DFT results

* ordered ZrSi0.5Ge0.5O4 (space group No. 119): SevenNet-0 (machine-learned potential) incompressibility 193 GPa
* Y3AsS2 (space group No. 71), neutral sulfur vacancy, 30 atoms/cell: DFT (r2SCAN) electronic density of states near the Fermi level (within about 0.4 eV) 0.378 states/eV per atom
* β-PbO: vdW-DF-C09 (remark: doubtful: it includes the strain energy of another functional's geometry) E_form -1.19 eV per atom; vs observed: formation enthalpy -52.07 kcal/mol (yellow, orthorhombic, 298 K)
* CuAgCo (space group No. 12), (001) slab, 13.5 Å thin film: HSEsol (remark: doubtful: the cells may be in different spin or electronic states, so their differences needn't come from the stated change) magnetization M 0.65 μB per atom
* PdMnS2 (space group No. 166), (11-20) slab, 4.7 Å thin film: DFT (r2SCAN) mean nearest-neighbor separation 2.285 Å, film thickness t from the outermost nuclear positions 3.411 Å, minimum distance between any two atoms 2.214 Å
* RuTlCs2F6 (space group No. 225), (110) slab, 6.5 Å thin film: DFT-PBEsol surface energy σ 0.19 J/m2
* InCuPd2 (space group No. 123), neutral boron interstitial defect, 32-atom supercell, elemental reference states: hybrid DFT (HSE06) (remark: doubtful: it includes the strain energy of another functional's geometry) formation energy E_f 0.81 eV
* MoTe2 (space group No. 187), 2D sheet, 4-layer-thick film: rVV10 theoretical smallest valence-to-conduction band gap at the same k-point 0.967 eV; vs observed: MoTe2 (P63/mmc): smallest direct gap 1.06 eV (roughly, as the A exciton's energy, at an unstated temperature, by spectroscopic ellipsometry, on exfoliated multilayer flakes)
* Cd4KAs3 (space group No. 166), neutral potassium vacancy, 32 atoms/cell: DFT (r2SCAN) mean outward relaxation of the nearest neighbours around the defect 0.014 Å, largest displacement of a host atom 0.094 Å
* Al2GaY8 (space group No. 2), neutral aluminum vacancy, 33 atoms/cell: BEEF-vdW electronic density of states near the Fermi level (within about 0.4 eV) 1.188 states/eV per atom
* ordered Hf0.25Zr0.75InN2 (space group No. 107): r²SCAN+SOC (remark: doubtful: it includes the strain energy of another functional's geometry) E_form -0.85 eV per atom
* Cu2ZnSnS4 (space group I-42m), Ag substituting for Cu, 1 in 10: DFT (r2SCAN) lattice parameter a 5.424 Å, length of lattice vector c 10.93 Å, doped-site bond distance d_avg, averaged over the 4 nearest neighbours 2.505 Å, atomic volume change ΔΩ/Ω0 1.475 %